{"formula": "C16 Zr2Ni", "case": "+0.75% [110] uniaxial strain", "xc": "DFT (r2SCAN)", "mean atomic volume [Å³/atom]": 18.3, "expt.": "unstrained Zr2Ni (I4/mcm): volume = 18.32 Å³/atom (diffraction)"}
{"formula": "SnO2", "sg": "P-3m1", "xc": "HSE06+D3(BJ)", "mean atomic volume [Å³/atom]": 13.0, "expt.": "SnO2 (P42/mnm): volume = 11.92 Å³/atom (diffraction)"}
{"formula": "GdAsO4", "sg": "I4_1/amd", "xc": "DFT-PBEsol", "mean atomic volume [Å³/atom]": 13.5}
{"formula": "RbHS", "sg": "P2_1/m", "case": "(010) in-plane biaxial strain of -0.75%", "xc": "r2SCAN+D3(BJ)-ATM", "mean atomic volume [Å³/atom]": 25.7}
{"formula": "FeMn2Pt2Ni4", "sg": "Immm", "xc": "DFT (r2SCAN)", "remark": "not the ground state; doubtful", "mean atomic volume [Å³/atom]": 12.7}
{"formula": "ZrMoN", "sg": "P4/nmm", "xc": "hybrid DFT (HSE06)", "mean atomic volume [Å³/atom]": 13.3}
{"formula": "RuPt", "sg": "P4/mmm", "xc": "LAK", "mean atomic volume [Å³/atom]": 15.0}
{"formula": "NbNi5", "sg": "F-43m", "case": "at 2 GPa", "xc": "DFT (LDA)", "mean atomic volume [Å³/atom]": 11.1}
{"formula": "SrLa2O4", "sg": "Fd-3m", "xc": "DFT (r2SCAN)", "mean atomic volume [Å³/atom]": 19.6}
{"formula": "ZrPbO4", "sg": "I-4m2", "xc": "SevenNet-l3i5 (machine-learned potential)", "mean atomic volume [Å³/atom]": 15.9}
{"formula": "ordered Zn0.5Hg0.5S", "sg": "I-42d", "xc": "PET-MAD-S 1.6 (machine-learned potential)", "mean atomic volume [Å³/atom]": 22.6}
{"formula": "HfVSe3Te", "sg": "P3m1", "xc": "rVV10", "mean atomic volume [Å³/atom]": 24.6}
{"formula": "MgZn3Se2Te2", "sg": "P3m1", "case": "(0001) in-plane biaxial strain of -1.2%", "xc": "SevenNet-0 (machine-learned potential)", "mean atomic volume [Å³/atom]": 27.2}
{"formula": "CaGe4O9", "sg": "C2", "xc": "hybrid DFT (HSE06)", "mean atomic volume [Å³/atom]": 12.2}
{"formula": "MgSeS", "sg": "Cm", "xc": "PET-MAD-S 1.6 (machine-learned potential)", "mean atomic volume [Å³/atom]": 22.5}
{"formula": "Ti3Al5", "sg": "Pmm2", "xc": "DFT-PBEsol", "mean atomic volume [Å³/atom]": 16.1}